With PBEsol, we obtain for ordered PbGe$_{0.5}$Si$_{0.5}$ [P-4m2] a DOS within ~0.4 eV of E$_{F}$ of 0.141 states/eV per atom.
Calculations on a free-standing 2D crystal of WSe$_{2}$ with LDA yield a conduction band minimum below the vacuum level of 3.8 eV.
With PBE+D4, we obtain for B2 AuMg a cell volume per atom of 17 Å³/atom. When it is measured, the volume is 17.48 Å³/atom (diffraction).
With r2SCAN, we obtain for Nb$_{2}$CN [R-3m] a DOS within ~0.4 eV of E$_{F}$ of 0.440 states/eV per atom.
Calculations on Cd$_{2}$Pb$_{2}$Se$_{2}$TeS [Pm] (1 + 1 superlattice) with PET-OMAD-S (machine-learned potential) yield a cell volume per atom of 26 Å³/atom.
Calculations on SnHf$_{2}$SiO$_{8}$ [Pc] (2 + 2 superlattice) with PW91 yield a harmonic mean of the directional hole effective masses of 2.081 m_0.
Calculations on NiFeHf [Imma] (1 + 1 superlattice) with MACE-MPA-0 (machine-learned potential) yield a cell volume per atom of 14 Å³/atom.
With PET-OMat-S (machine-learned potential), we obtain for PtNiCo$_{2}$Si$_{4}$ [Pmm2] (2 + 2 superlattice) a cell volume per atom of 12 Å³/atom.
With GFN1-xTB (tight binding), we obtain for PbSnSi$_{2}$Ge$_{4}$ [P3m1] (1 + 1 superlattice) a C$_{44}$ of 17.75 GPa.
Calculations on Mg2Zn2SSe2Te [Fmm2] (1 + 1 superlattice) with PBE yield a harmonic mean of the directional hole effective masses of 0.393 m_0.
With PBE+D3(BJ), we obtain for Sn$_{2}$Ge$_{2}$S$_{4}$Se$_{3}$Te [P3m1] (2 + 2 superlattice) a ρ of 5.347 g cm⁻³, a nearest-neighbor distance averaged over all atoms of 2.596 angstrom, a unit-cell parameter a of 3.641 angstrom, a c lattice constant of 23.68 angstrom, a mean Sn–neighbor distance (6 nearest neighbors) of 2.691 angstrom and a mean Ge–neighbor distance (6 nearest neighbors) of 2.538 angstrom.
With WC, we obtain for NiPtSi [F-43m] a cell volume per atom of 14 Å³/atom.
With PBE+D3, we obtain for Al$_{2}$GaPAs$_{2}$ [Imm2] (remark: doubtful: it includes the strain energy of another functional's geometry) a ΔH$_{f}$ of -0.5 eV atom⁻¹.
Calculations on VGeSe$_{4}$ [P-3m1] (1 + 1 superlattice) with PBE+D3(BJ) yield a ΔH$_{f}$ of -0.4 eV atom⁻¹.
With r²SCAN+rVV10, we obtain for SnZrSe$_{4}$ [C2/m] (remark: doubtful: it includes the strain energy of another functional's geometry) a ΔH$_{f}$ of -1.0 eV atom⁻¹.
Calculations on a sheet of GaSe (two layers, turned 180°, Se over Se) with r²SCAN+D4 yield a conduction band minimum below the vacuum level of 3.7 eV.